Compound; Symmetry; System; Theory; Result; observed
W2C; P-31m, no. 162; biaxially strained by -1% in the (11-20) plane; DFT (r2SCAN); "unit cell dimension a 5.208 Å; unit-cell parameter c 4.701 Å; ρ_calc 16.97 g/cm³; nearest-neighbor distance averaged over all atoms 2.095 Å; minimum first-shell coordination distance d_min of C 2.087 Å; longest C bond length in the first coordination shell 2.123 Å"; "unstrained W2C (phase not stated): density = 17.2 g/cm³ (298 K); unstrained W2C (ε-Fe2N type, P-31m): a = 5.185, c = 4.723 Å (powder, sintered at 1920 K, composition about WC0.43-0.45, neutron diffraction)"
InGa6As7; R3m, no. 160; biaxially strained by -0.8% in the (0001) plane; hybrid DFT (HSE06); "unit cell dimension a 4.022 Å; unit-cell parameter c 69.90 Å; ρ_calc 5.381 g/cm³; nearest-neighbor distance averaged over all atoms 2.463 Å; minimum first-shell coordination distance d_min of As 2.444 Å; longest As bond length in the first coordination shell 2.630 Å"; -
La2AgAs2O; C2/m, no. 12; -0.8% uniaxial deformation along [001]; hybrid DFT (HSE06); "unit cell dimension a 15.34 Å; lattice parameter b 4.400 Å; unit-cell parameter c 10.95 Å; ρ_calc 6.838 g/cm³; nearest-neighbor distance averaged over all atoms 2.477 Å; minimum first-shell coordination distance d_min of La 2.368 Å"; -
IrSi; P2_1/c, no. 14; biaxially strained by +1.2% in the (001) plane; DFT (r2SCAN); "unit cell dimension a 4.660 Å; lattice parameter b 4.591 Å; unit-cell parameter c 5.719 Å; ρ_calc 13.12 g/cm³; nearest-neighbor distance averaged over all atoms 2.398 Å; minimum first-shell coordination distance d_min of Ir 2.398 Å"; unstrained IrSi (Pnma): density = 13.1 g/cm³
Pb3SnSeSTe2; Pm, no. 6; Pm site ordering, fraction of unlike pairs = 40%; hybrid DFT (HSE06); "unit cell dimension a 7.618 Å; lattice parameter b 4.409 Å; unit-cell parameter c 14.92 Å; ρ_calc 7.422 g/cm³; nearest-neighbor distance averaged over all atoms 2.954 Å; interaxial angle β in the conventional cell 98.71 degrees"; -
TaNbSn4; I422, no. 97; biaxially strained by +4.5% in the (110) plane; DFT (r2SCAN); "unit cell dimension a 7.025 Å; unit-cell parameter c 5.804 Å; ρ_calc 8.701 g/cm³; nearest-neighbor distance averaged over all atoms 2.967 Å; minimum first-shell coordination distance d_min of Sn 2.927 Å; longest Sn bond length in the first coordination shell 3.746 Å"; -
C24H18N6; P-1, no. 2; under 0.5 GPa pressure; HSE06+D3; "unit cell dimension a 6.750 Å; lattice parameter b 8.369 Å; unit-cell parameter c 9.455 Å; ρ_calc 1.419 g/cm³; nearest-neighbor distance averaged over all atoms 1.153 Å; minimum first-shell coordination distance d_min of H 1.019 Å"; C24H18N6 (P-1): a = 6.899, b = 8.655, c = 9.67 Å (single crystal, 298 K, single-crystal X-ray diffraction, on the paper's own axes)
4H-Ag; P6_3/mmc, no. 194; -; DFT (r2SCAN); "unit cell dimension a 2.891 Å; unit-cell parameter c 9.572 Å; ρ_calc 10.34 g/cm³; nearest-neighbor distance averaged over all atoms 2.891 Å; minimum first-shell coordination distance d_min of Ag 2.891 Å; longest Ag bond length in the first coordination shell 2.918 Å"; "a = 2.886, c = 10 Å (diffraction); Ag (Fm-3m): density = 10.5 g/cm³ (pure)"
C16H20S2; P-1; at 4 GPa; r2SCAN+D3(BJ); "unit cell dimension a 6.334 Å; lattice parameter b 6.853 Å; unit-cell parameter c 7.305 Å; ρ_calc 1.590 g/cm³; nearest-neighbor distance averaged over all atoms 1.151 Å; minimum first-shell coordination distance d_min of H 1.079 Å"; -
CS2; P4_2/mnm, no. 136; under 0.5 GPa pressure; r2SCAN+D3(BJ); "unit cell dimension a 5.116 Å; unit-cell parameter c 5.740 Å; ρ_calc 1.683 g/cm³; nearest-neighbor distance averaged over all atoms 1.550 Å; d_avg (S site to first-shell neighbours) 1.550 Å"; CS2 (Cmce) at ambient pressure: density = 1.554 g/cm³
CoNiAgCu; Pmm2, no. 25; -1% uniaxial deformation along [001]; DFT-PBEsol; "unit cell dimension a 2.583 Å; lattice parameter b 4.299 Å; unit-cell parameter c 4.415 Å; ρ_calc 9.790 g/cm³; nearest-neighbor distance averaged over all atoms 2.504 Å; minimum first-shell coordination distance d_min of Cu 2.555 Å"; -
Au2In4Sn; I4mm, no. 107; -2.4% uniaxial deformation along [001]; DFT (r2SCAN); "unit cell dimension a 3.338 Å; unit-cell parameter c 29.24 Å; ρ_calc 9.905 g/cm³; nearest-neighbor distance averaged over all atoms 3.031 Å; minimum first-shell coordination distance d_min of In 2.974 Å; longest In bond length in the first coordination shell 3.667 Å"; -
V2MoS2Se4; P3m1, no. 156; -; r2SCAN+rVV10; "unit cell dimension a 3.272 Å; unit-cell parameter c 19.67 Å; ρ_calc 5.261 g/cm³; nearest-neighbor distance averaged over all atoms 2.460 Å"; -
PdCrSe4; P2/m; spins ferromagnetic; rev-vdW-DF2; "unit cell dimension a 5.242 Å; lattice parameter b 3.669 Å; unit-cell parameter c 6.274 Å; ρ_calc 6.527 g/cm³; nearest-neighbor distance averaged over all atoms 2.493 Å; interaxial angle β in the conventional cell 90.18 degrees"; -
Sn4SiCGe4; P1, no. 1; biaxially strained by -0.5% in the (001) plane; DFT (r2SCAN); "unit cell dimension a 5.756 Å; lattice parameter b 6.954 Å; unit-cell parameter c 7.078 Å; ρ_calc 5.632 g/cm³; nearest-neighbor distance averaged over all atoms 2.301 Å; minimum first-shell coordination distance d_min of Ge 2.409 Å"; -
RbLi3S2; C2/m; +1.5% biaxial strain in the (100) plane; hybrid DFT (HSE06); "unit cell dimension a 15.93 Å; lattice parameter b 4.208 Å; unit-cell parameter c 8.382 Å; ρ_calc 2.238 g/cm³; nearest-neighbor distance averaged over all atoms 2.519 Å; minimum first-shell coordination distance d_min of Li 2.292 Å"; -
B2 TiAu; -; -; DFT (r2SCAN); "unit cell dimension a 3.259 Å; ρ_calc 11.75 g/cm³; nearest-neighbor distance averaged over all atoms 2.822 Å; minimum first-shell coordination distance d_min of Ti 2.822 Å; longest Ti bond length in the first coordination shell 2.822 Å"; a = 3.254 Å (diffraction)
InAlPSb; P2_1/m, no. 11; biaxially strained by -2% in the (001) plane; DFT (r2SCAN); "unit cell dimension a 3.733 Å; lattice parameter b 4.871 Å; unit-cell parameter c 9.933 Å; ρ_calc 5.449 g/cm³; nearest-neighbor distance averaged over all atoms 2.595 Å; minimum first-shell coordination distance d_min of Al 2.386 Å"; -
C28H30O2S2; P-1, no. 2; under 2 GPa pressure; HSE06+D3; "unit cell dimension a 4.712 Å; lattice parameter b 7.661 Å; unit-cell parameter c 14.60 Å; ρ_calc 1.482 g/cm³; nearest-neighbor distance averaged over all atoms 1.164 Å; minimum first-shell coordination distance d_min of O 1.217 Å"; C28H30O2S2 (P-1): a = 5.118, b = 7.873, c = 15.815 Å (single crystal, 293 K, single-crystal X-ray diffraction, on the paper's own axes)
BiNiO3; R3c, no. 161; -; DFT (r2SCAN); "unit cell dimension a 5.433 Å; unit-cell parameter c 13.22 Å; ρ_calc 9.306 g/cm³; nearest-neighbor distance averaged over all atoms 2.020 Å"; -
Ti2CrIr2CuGa2; P-4m2, no. 115; P-4m2 site ordering, fraction of unlike pairs = 67%; DFT (r2SCAN); "unit cell dimension a 4.328 Å; unit-cell parameter c 5.911 Å; ρ_calc 11.02 g/cm³; nearest-neighbor distance averaged over all atoms 2.609 Å"; -
Sc4Sb3Se; Cmmm, no. 65; -; DFT (r2SCAN); "unit cell dimension a 8.207 Å; lattice parameter b 11.58 Å; unit-cell parameter c 4.091 Å; ρ_calc 5.332 g/cm³; nearest-neighbor distance averaged over all atoms 2.876 Å"; -
Y3CuAg2Al3; P-62m, no. 189; -; DFT (r2SCAN); "unit cell dimension a 7.242 Å; unit-cell parameter c 4.066 Å; ρ_calc 5.638 g/cm³; nearest-neighbor distance averaged over all atoms 2.772 Å"; -
Mg2AgAlTe4; I-42m; -; DFT-PBEsol; "unit cell dimension a 6.358 Å; unit-cell parameter c 12.48 Å; ρ_calc 4.567 g/cm³; nearest-neighbor distance averaged over all atoms 2.683 Å"; -